Task: estimate the the RPA on the spins' coupling (on r²SCAN+U's orbitals) result for Cr2O3 (space group P6322).
Answer: lead of parallel spins by the RPA -97 meV per magnetic atom

Q: What does r2SCAN meta-GGA give for In2WN4 (space group Pmma)?
A: The density is 8.30 g/cm³ and the cohesive energy is 4.72 eV/atom.

Task: estimate the r2SCAN meta-GGA result for BiGaO3 (space group Pm-3m).
Answer: shear modulus 103 GPa and Young's modulus 264 GPa

Task: estimate the r2SCAN meta-GGA result for CrNiC (space group Pbcm).
Answer: density 7.22 g/cm³, energy above competing phases 108 meV/atom, cohesive energy 5.15 eV/atom and states at Fermi level 0.61 per eV per atom

Q: What does r2SCAN meta-GGA give for body-centered tetragonal Sn (space group I4/mmm)?
A: The net magnetic moment is 0.00 μB per atom.

Task: estimate the r2SCAN meta-GGA result for AuTaO4 (space group I212121).
Answer: net magnetic moment 0.00 μB per atom

Q: What does r²SCAN+rVV10 give for Ti2SnO5 (space group P-3)?
A: The volume is 13.2 Å³ per atom.

Task: estimate the r²SCAN+rVV10 result for rock-salt BaSe (space group Fm-3m).
Answer: volume 36.1 Å³ per atom
When BaSe (Fm-3m) is measured, the volume is 35.94 Å³/atom (diffraction).

Q: What does r²SCAN+U give for Fe3InRh2O9 (space group R-3c)?
A: The net magnetic moment is 0.00 μB per atom.

Q: What does r2SCAN meta-GGA give for Ag2PtZrO5 (space group Pmn21)?
A: The volume is 13.4 Å³ per atom.

Q: What does HSE06+D3 give for ZnTe2O3F4 (space group Pmn21)?
A: The volume is 13.6 Å³ per atom.

Task: estimate the HSE06 hybrid DFT result for RbBa3CrTiRu2O12 (space group Cmme).
Answer: calculated least direct gap 0.95 eV

Q: What does HSE06 hybrid DFT give for Cs5Ge2TeS6 (space group C2/m)?
A: The calculated band gap is 1.90 eV.

Q: What does r2SCAN meta-GGA give for LuNi7O12 (space group Im-3)?
A: The volume is 9.1 Å³ per atom.

Q: What does r2SCAN meta-GGA give for Cd6BeNiCr16S32 (space group Cm)?
A: The density is 4.12 g/cm³, the energy above competing phases is 17 meV/atom and the cohesive energy is 3.94 eV/atom.

Q: What does r²SCAN+U give for MgV4O5 (space group I4/m)?
A: The bulk modulus is 181 GPa.

Q: What does r2SCAN meta-GGA give for YMnCoSi2 (space group I-4m2)?
A: The bulk modulus is 128 GPa.

Q: What does PBEsol+DMFT at 600 K, paramagnetic give for NiScGa2S5 (space group P3m1) (double counting: following, bands: pbesol, kelvin: 600)?
A: The paramagnet's gap by DMFT is 0.0 eV, the mass enhancement by DMFT is 2.95, the electronic heat capacity coefficient γ by DMFT, per formula unit is 17.5 mJ/(mol K²), the paramagnet's largest lasting local moment along one axis by DMFT is 0.52 μB and the largest instantaneous local moment along one axis by DMFT is 1.03 μB.

Q: What does r2SCAN meta-GGA give for Mn2ZnC (space group R-3m)?
A: The shear modulus is 83 GPa and the Young's modulus is 207 GPa.

Q: What does r2SCAN meta-GGA give for Ca2MgP2 (space group Cmc21)?
A: The formation energy is -1.25 eV per atom.

Task: estimate the r2SCAN meta-GGA result for τ-MnAl (space group P4/mmm).
Answer: largest atomic moment 3.17 μB, magnetisation 0.00 T, size of the spin polarisation at Fermi level 0.00 % and lead of parallel spins over the best other order -47 meV per magnetic atom
Experiment gives MnAl (phase not stated) a saturation magnetisation of 0.704 T. Experiment gives MnAl (τ, P4/mmm) an ordered moment of 1.94 μB (for Mn).

Task: estimate the r2SCAN meta-GGA result for ZrMn2Ir3 (space group P-3m1).
Answer: calculated band gap 0.00 eV

Q: What does r2SCAN meta-GGA give for TlAgS (space group Pnma)?
A: The formation energy is -0.29 eV per atom.
As measured, it has a formation enthalpy of -72.91 kJ/mol (298 K, EMF).

Task: estimate the DFT (PBEsol) result for Co6PdPt (space group Fm-3m).
Answer: formation energy 0.01 eV per atom